Q: What does DFT (r2SCAN) give for Ca6Ir7Al16 (Fm-3m)?
A: The volume is 17.3 Å³/atom.

Task: estimate the DFT (r2SCAN) result for V2W3Mo2 (C2/m).
Answer: volume 15.0 Å³/atom

Q: What does r²SCAN+U give for trigonal barium nickel platinum oxide (Ba$_{2}$NiPtO$_{6}$) (P$\bar{3}$m1)?
A: The volume is 14.3 Å³/atom.

Task: estimate the DFT (r2SCAN) result for cubic intermetallic Gd$_{4}$MgIr (F$\bar{4}$3m).
Answer: volume 27.8 Å³/atom

Task: estimate the DFT (r2SCAN) result for orthorhombic intermetallic VMnGa$_{5}$ (Cmmm).
Answer: volume 15.0 Å³/atom

Q: What does r²SCAN+rVV10 give for monoclinic AgTeS$_{2}$Br (P2$_{1}$/m)?
A: The volume is 25.4 Å³/atom.

Task: estimate the DFT (r2SCAN) result for CsMg(NH)(NH2) (Pnma).
Answer: volume 13.9 Å³/atom

Task: estimate the r²SCAN+rVV10 result for orthorhombic cesium sodium calcium chloride (Cs$_{2}$NaCaCl$_{5}$) (Cmc2$_{1}$).
Answer: volume 31.4 Å³/atom

In experiments on PtGeSe (Pca21), the volume is 18.24 Å³/atom (diffraction).
Task: estimate the DFT (r2SCAN) result for PtGeSe (P213).
Answer: volume 18.6 Å³/atom

Q: What does DFT (r2SCAN) give for orthorhombic intermetallic Mg$_{6}$Ag$_{2}$Ga (Immm)?
A: The volume is 20.5 Å³/atom.

Q: What does DFT (r2SCAN) give for tetragonal intermetallic YZnIn$_{6}$ (P4/mmm)?
A: The volume is 24.1 Å³/atom.

Q: What does DFT (r2SCAN) give for MoZnGa2 (I4/mmm, #139)?
A: The volume is 14.6 Å³/atom.

Task: estimate the DFT (r2SCAN) result for ZrFeAl (Imma).
Answer: volume 16.2 Å³/atom

Q: What does DFT (r2SCAN) give for tetragonal ordered Sr$_{1.5}$Ca$_{0.5}$Mg (P4/mmm)?
A: The volume is 41.3 Å³/atom.

Q: What does r²SCAN+rVV10 give for monoclinic C$_{8}$H$_{5}$NO$_{3}$ (P2$_{1}$/c)?
A: The volume is 10.0 Å³/atom.

Task: estimate the DFT (r2SCAN) result for orthorhombic intermetallic Mg$_{11}$Pd$_{4}$Au$_{9}$ (Cmmm).
Answer: volume 17.1 Å³/atom

Q: What does DFT (r2SCAN) give for tetragonal La$_{2}$Nb$_{2}$O$_{5}$S$_{2}$ (I4/mmm)?
A: The volume is 17.2 Å³/atom.

Task: estimate the DFT (r2SCAN) result for orthorhombic intermetallic YIrGa$_{4}$ (Pmma).
Answer: volume 17.9 Å³/atom

Q: What does r²SCAN+U give for triclinic lanthanum chromium titanium oxide (La$_{3}$CrTi$_{3}$O$_{12}$) (P1)?
A: The volume is 12.3 Å³/atom.

Task: estimate the DFT (r2SCAN) result for tetragonal intermetallic CrCo$_{3}$Ni$_{12}$ (P4/mmm).
Answer: volume 10.8 Å³/atom

Task: estimate the DFT (r2SCAN) result for rhombohedral intermetallic Ba$_{2}$MgNiIn$_{6}$ (R$\bar{3}$m).
Answer: volume 28.9 Å³/atom

Q: What does r²SCAN+rVV10 give for NaInTeSe (Cc)?
A: The volume is 31.4 Å³/atom.

Q: What does DFT (r2SCAN) give for SrPdZnSi2 (I-4m2)?
A: The volume is 18.5 Å³/atom.

Task: estimate the DFT (r2SCAN) result for Sr6Pd2O (P21/c).
Answer: volume 32.1 Å³/atom

Task: estimate the r²SCAN+U result for trigonal iron gallium fluoride (FeGa$_{2}$F$_{9}$) (P$\bar{3}$m1).
Answer: volume 13.7 Å³/atom

Task: estimate the DFT (r2SCAN) result for orthorhombic yttrium bismuth tungsten oxide (Y$_{2}$BiWO$_{8}$) (Cmmm).
Answer: volume 14.0 Å³/atom

Task: estimate the DFT (r2SCAN) result for Mg5Ag12Al2 (C2/m).
Answer: volume 17.9 Å³/atom

Q: What does r²SCAN+U give for triclinic ZnCrSiO$_{5}$ (P$\bar{1}$)?
A: The volume is 10.7 Å³/atom.

Q: What does DFT (r2SCAN) give for Ca2Pt3Sb (R-3m)?
A: The volume is 19.9 Å³/atom.

Task: estimate the DFT (r2SCAN) result for orthorhombic intermetallic Ba$_{2}$Sn$_{3}$ (Cmce).
Answer: volume 35.6 Å³/atom

Q: What does r²SCAN+rVV10 give for triclinic C$_{10}$H$_{12}$N$_{2}$O$_{3}$S (P$\bar{1}$)?
A: The volume is 9.4 Å³/atom.

Q: What does DFT (r2SCAN) give for CsK2MgF5 (Immm)?
A: The volume is 17.2 Å³/atom.